Computed values

crystal & space group & system & measured & method & remark & V/N [A^3/atom] \\
\hline
Y6Cr2InN3 & C2/m & - & - & r2SCAN meta-GGA & not the ground state & 20.6 \\
orthorhombic MgCu₂SiS₄ & Pmn2₁ & -3.6% isotropic strain within the (010) plane & unstrained MgCu2SiS4 (Pmn21): volume = 18.83 Å³/atom (293 K, diffraction) & DFT-LDA & - & 17.3 \\